Computed values

* Heusler Co2FeIn: GGA-PBE largest atomic moment 2.86 μB, magnetisation 1.12 T, size of the spin polarisation at Fermi level 19 %, lead of parallel spins over the best other order 129 meV per magnetic atom
* Cs6Fe2O5 in C2/m: r2SCAN+rVV10 largest atomic moment 3.08 μB, magnetisation 0.00 T, lead of parallel spins over the best other order -106 meV per magnetic atom
* FePd2Cu2Be5 in P4/mmm: r²SCAN largest atomic moment 2.65 μB, magnetisation 0.00 T, size of the spin polarisation at Fermi level 0.0 %, lead of parallel spins over the best other order -3 meV per magnetic atom
* MnFe3As4 in Pm: r²SCAN (remark: the magnetic order is undecided) largest atomic moment 3.20 μB, magnetisation 0.10 T, size of the spin polarisation at Fermi level 75 %, lead of parallel spins over the best other order -74 meV per magnetic atom
* CuCrTe2 in R3m: r²SCAN (remark: the magnetic order is undecided) largest atomic moment 3.27 μB, magnetisation 0.37 T, size of the spin polarisation at Fermi level 68 %, lead of parallel spins over the best other order 3.6 meV per magnetic atom
* LiCrSnO4 in Imma: r2SCAN+U largest atomic moment 2.47 μB, magnetisation 0.00 T, lead of parallel spins over the best other order -7 meV per magnetic atom
* Co2Pt4Ga in C2/m: r²SCAN largest atomic moment 2.11 μB, magnetisation 0.56 T, size of the spin polarisation at Fermi level 33 %, lead of parallel spins over the best other order 52 meV per magnetic atom
* MgCrP2O7 in P-1: r2SCAN+U largest atomic moment 3.13 μB, magnetisation 0.00 T, lead of parallel spins over the best other order -4 meV per magnetic atom
* Sr4Ni11O25 in P-1: r2SCAN+rVV10 largest atomic moment 1.42 μB, lead of parallel spins over the best other order -1 meV per magnetic atom
* FeSn(BO3)2 in R-3: r2SCAN+U largest atomic moment 3.52 μB, magnetisation 0.00 T, lead of parallel spins over the best other order -1 meV per magnetic atom
* Mn5Br4Cl8 in P1: r2SCAN+rVV10 largest atomic moment 4.36 μB, magnetisation 0.37 T, lead of parallel spins over the best other order -1 meV per magnetic atom
* Bi2CuO4 in I422: r2SCAN+rVV10 largest atomic moment 0.33 μB, magnetisation 0.00 T, size of the spin polarisation at Fermi level 0.0 % [measured: Bi2CuO4 (P4/ncc): ordered moment = 0.85 μB (for Cu, by neutron diffraction)]
* Fe7ZnAs8 in Pbam: r²SCAN (remark: the magnetic order is undecided) largest atomic moment 2.66 μB, magnetisation 0.34 T, size of the spin polarisation at Fermi level 4 %, lead of parallel spins over the best other order -16 meV per magnetic atom
* Na3Fe(PO4)2 in C2/c: r2SCAN+U largest atomic moment 4.06 μB, magnetisation 0.00 T, lead of parallel spins over the best other order -6 meV per magnetic atom [measured: saturation moment per atom = 0.375 μB (powder, in a saturating field, 1.4 K, pulsed-field magnetisation to 50 T)]
* MnSi2B2O8 in P321: r2SCAN+U largest atomic moment 4.40 μB, magnetisation 0.00 T, lead of parallel spins over the best other order 0.0 meV per magnetic atom
* Ba2FeWO6 in I4/mmm: r2SCAN+U largest atomic moment 3.31 μB, magnetisation 0.00 T, lead of parallel spins over the best other order -45.9 meV per magnetic atom [measured: Ba2FeWO6 (I4/m): ordered moment = 3.49 μB (for Fe, 10 K, neutron powder diffraction)]
* Fe2Ga9 in I4/mmm: GGA-PBE largest atomic moment 1.73 μB, magnetisation 0.00 T, size of the spin polarisation at Fermi level 0.0 %, lead of parallel spins over the best other order -41 meV per magnetic atom
* CeNi2Sb2 in P4/nmm: r²SCAN (remark: the magnetic order is undecided) largest atomic moment 0.99 μB, magnetisation 0.00 T, size of the spin polarisation at Fermi level 0.0 %, lead of parallel spins over the best other order -3 meV per magnetic atom
* LiFe2As2 in P2_1: r²SCAN largest atomic moment 2.97 μB, magnetisation 0.00 T, size of the spin polarisation at Fermi level 0.0 %, lead of parallel spins over the best other order -197 meV per magnetic atom
* K2NbI4F2 in I4/mmm: r²SCAN largest atomic moment 0.39 μB, magnetisation 0.00 T, lead of parallel spins over the best other order -5 meV per magnetic atom
* CuBe2F6 in C2/m: r²SCAN (remark: the magnetic order is undecided) largest atomic moment 0.76 μB, magnetisation 0.10 T, lead of parallel spins over the best other order 0.0 meV per magnetic atom
* Na2Mn(SO4)F2 in Cmcm: r²SCAN (remark: the magnetic order is undecided) largest atomic moment 4.15 μB, magnetisation 0.00 T, lead of parallel spins over the best other order 0.0 meV per magnetic atom
* Cr2VO5 in Cc: r²SCAN largest atomic moment 2.40 μB, magnetisation 1.02 T, lead of parallel spins over the best other order 6.2 meV per magnetic atom
* Sr2CoOsO6 in I4/m: r²SCAN largest atomic moment 2.73 μB, magnetisation 0.00 T, size of the spin polarisation at Fermi level 0.0 %